orthorhombic LaFeO3 (Pnma): theory against experiment

Néel temperature: calculated: r2SCAN 663 K; HSE06 fit to orders, Monte Carlo, by the fit to orders in HSE06 557 K; r²SCAN+U fit to orders, Monte Carlo 612 K | experiment: 738 K (perovskite, Fe sublattice ordering, slightly canted); 740 K (orthoferrite, canted antiferromagnet, printed as Tc); 750 K (perovskite, G-type); 460 °C, or 733 K (perovskite, magnetization vs temperature)
Volume: calculated: r2SCAN 12.14 Å³/atom; optB88-vdW 11.61 Å³/atom; r²SCAN0 11.99 Å³/atom; HSEsol 11.8 Å³/atom; BLYP 12.88 Å³/atom; LDA 10.72 Å³/atom; rev-vdW-DF2 11.44 Å³/atom; PBE+D3 12.15 Å³/atom; PBEsol 11.14 Å³/atom; PBE0 12.11 Å³/atom; RPBE 12.77 Å³/atom; PBE 12.39 Å³/atom; r²SCAN+rVV10 12.02 Å³/atom; AM05 11.19 Å³/atom | experiment: 12.10 Å³/atom (50 K, diffraction)
Highest zone-center phonon (calculated without LO-TO splitting): calculated: r²SCAN+U 666 cm⁻¹ | experiment: 642 cm⁻¹ (at 80 K, by Raman scattering, on a powder); 641.9 cm⁻¹ (powder, 80 K, Raman)
Young's modulus: calculated: r²SCAN+U 219 GPa; r2SCAN 211 GPa; r²SCAN+U+rVV10 223 GPa | experiment: 213 GPa (ceramic)
Formation energy: calculated: PBE -2.397 eV/atom; HSE06 -2.734 eV/atom; PBEsol -2.476 eV/atom; r2SCAN -2.79 eV/atom; r²SCAN+U -2.848 eV/atom; B3LYP -2.822 eV/atom; HSEsol -2.811 eV/atom; rev-vdW-DF2 -2.587 eV/atom; LDA -2.717 eV/atom; BLYP -2.509 eV/atom; vdW-DF-cx -2.557 eV/atom; r²SCAN+D3 -2.828 eV/atom; HSE06+D3 -2.813 eV/atom; PBE0 -2.76 eV/atom | experiment: -1351 kJ/mol, or -2.801 eV/atom (formation enthalpy, compiled experimental thermochemistry); -1374 kJ/mol, or -2.848 eV/atom (formation enthalpy, 298 K)
Net moment: calculated: HSE06 0 μB/atom; PBEsol 0.578 μB/atom; r²SCANh 0 μB/atom; optB86b-vdW 0.6 μB/atom; optB88-vdW 0.616 μB/atom; PBE 0 μB/atom; LDA 0.52 μB/atom; AM05 0.586 μB/atom; r²SCAN+rVV10 0 μB/atom; r²SCAN+U+rVV10 0 μB/atom; r²SCAN+U 0 μB/atom; r2SCAN 0 μB/atom; vdW-DF3-opt2 0.584 μB/atom; vdW-DF-cx 0.596 μB/atom | experiment: 0.0088 μB (saturation moment per atom, orthorhombic perovskite, single crystal, in a saturating field, weak ferromagnetic moment of canted antiferromagnet, bulk)